Computed values

compound  symmetry  system  method  remark  result  experimental value
Sn7Ge2Si5  Imm2  -  r²SCAN+SOC  -  electronic DOS in a window of about ±0.4 eV centered on the Fermi energy 0.097 states/eV per atom  -
cubic BaSnO3  Pm-3m  Cu substituting for Sn, 1 in 7  DFT (PBEsol)  -  substitution energy E_sub 5.77 eV  -
infinite-layer CaCuO2  -  K_Ca center, 1 in 8  PET-OMAD-S (machine-learned potential)  -  substitution energy E_sub 3.94 eV  -
ordered Ta0.5Nb1.5C  Pmn2_1  (100) facet, 6.1 Å film  r²SCAN+rVV10  -  WF 3.56 eV  -
Ir1 Pd5  P-6m2  (11-20) facet, 8.2 Å film  r2SCAN meta-GGA  -  WF 4.83 eV  -
MgMnTeSe  Pmm2  -  SCAN+rVV10  -  average volume per atom 28.7 Å³/atom  -
Ca6Sn2NF  Fm-3m  -  r2SCAN meta-GGA  -  a 9.780 Å  -
Nb3MnSe6  P6322  I substituting for Se, 1 in 24  r2SCAN meta-GGA  -  a 6.089 Å; c lattice constant 13.28 Å; mean dopant–neighbour distance over the 4 closest atoms 2.889 Å; change in cell volume per atom 1.231 %  -
Ta7Fe6  R-3m  (10-11) surface, 8.4 Å film  EAM (force field)  -  surface energy γ 2.45 J/m2  -
TiNi2CuAl2  Amm2  neutral B interstitial, 24-atom cell  HSE06 hybrid DFT  -  electronic DOS in a window of about ±0.4 eV centered on the Fermi energy 0.448 states/eV per atom  -
Al4 Co5 Ti1  P4/mmm  (101) facet, 5.6 Å film  MACE-MPA-0 (machine-learned potential)  -  surface energy γ 2.53 J/m2  -
Al1 Mo1 Ru1  I4mm  -  DFT (PBEsol)  -  C13 189.1 GPa; C33 293.9 GPa; C44 164.2 GPa; Poisson's ratio (Voigt–Reuss–Hill average) 0.272; longitudinal sound speed in the polycrystalline material 6.709 km/s; polycrystalline shear wave velocity 3.754 km/s  -
Cd3 Mg1 Se1 Te3  R3m  neutral V_Te center (site 3 of 3), 32-atom cell  GW (G₀W₀@r²SCAN)  -  calculated max. energy gap near EF 1.313 eV; calculated energy gap between occupied and unoccupied states 1.313 eV  -
Ba3 Cu2 Mg2 Sb4  P-3m1  Sn_Sb center (4-fold site), 1 in 16  r2SCAN meta-GGA  -  a 4.672 Å; c lattice constant 17.84 Å; mean dopant–neighbour distance over the 4 closest atoms 2.860 Å; change in cell volume per atom 0.112 %  -
Zr6ZnSb2  P31m  -  DFT-LDA  -  electronic DOS in a window of about ±0.4 eV centered on the Fermi energy 0.806 states/eV per atom  -
B1 Ca1 Co2 P1  I4mm  (100) facet, 3.6 Å film  HSE06 hybrid DFT  -  calculated energy gap 0.00 eV  -
ordered Hf0.5Ti0.5Si  C2  -  r2SCAN meta-GGA  -  polycrystalline shear wave velocity 3.648 km/s; θD from the mean sound velocity 478.9 K  -
SrRh6SbAs3  P-6m2  neutral Sb-on-Rh antisite (11-fold site), 33-atom cell  r2SCAN meta-GGA  -  electronic DOS in a window of about ±0.4 eV centered on the Fermi energy 0.492 states/eV per atom  -
Cu1 Rh1 Ti6  I4/mmm  (100) facet, 6.4 Å film  r2SCAN meta-GGA  -  WF 4.12 eV  -
Ga2 La3 Ni4  C2/m  (010) facet, 8.4 Å film  DFT-LDA  -  electronic DOS in a window of about ±0.2 eV centered on the Fermi energy 0.871 states/eV per atom  -
Ca2 P3 Rh7 Sc1  I-4m2  Y_Ca center, 1 in 4  r2SCAN meta-GGA  -  a 4.001 Å; c lattice constant 26.17 Å; mean dopant–neighbour distance over the 15 closest atoms 3.064 Å; change in cell volume per atom -0.136 %  -
FeCr2Se4  C2/m  (010) surface, 3.6 Å film  r2SCAN meta-GGA  -  surface energy γ 0.54 J/m2  -
F3 Nb2 O2  C2/c  (001) facet, 10.7 Å film  SOGGA  doubtful: it includes the strain energy of another functional's geometry  surface energy γ 0.95 J/m2  -
mitrofanovite Pt3Te4  -  -  r2SCAN meta-GGA  doubtful: two programs disagree under PBEsol  ΔEf -0.43 eV/atom  -
C2 N2 Nb3 Ta1  P-6m2  neutral V_Ta center, 32-atom cell  r²SCAN+SOC  -  electronic DOS in a window of about ±0.4 eV centered on the Fermi energy 0.322 states/eV per atom  -
Al5 As4 In1 Sb2  P3m1  Sn_Al center (site 4 of 5), 1 in 20  HSE06 hybrid DFT  doubtful: it includes the strain energy of another functional's geometry  substitution energy E_sub 1.49 eV  -
Cu2GeSe3  Cc  -  r2SCAN meta-GGA  -  ΔEf -0.29 eV/atom  formation enthalpy -173.9 kJ/mol (powder, 298 K, EMF with a solid Cu+ electrolyte)
Pd9CuSn2  P4/mmm  -  r2SCAN meta-GGA  -  a 3.991 Å; c lattice constant 11.61 Å  -
wolframite InNbO4  -  Si_In center, 1 in 4  DFT (PBEsol)  -  calculated max. energy gap near EF 3.082 eV; calculated energy gap between occupied and unoccupied states 0.000 eV  -
FeIr3Ga2  P4/mmm  -  HSE06 hybrid DFT  -  electronic DOS in a window of about ±0.2 eV centered on the Fermi energy 0.177 states/eV per atom; spin polarisation in the vicinity of the Fermi level -26.06 %; max. atomic spin moment ms 3.617 μB  -
Hf3 Ni1 Sb2 Zr3  P31m  -  r2SCAN meta-GGA  -  a 7.712 Å; c lattice constant 3.656 Å  -
Ge3 La1 Os1  I4mm  (100) facet, 8.8 Å film  rMS-RPBEl  -  calculated energy gap 0.00 eV  -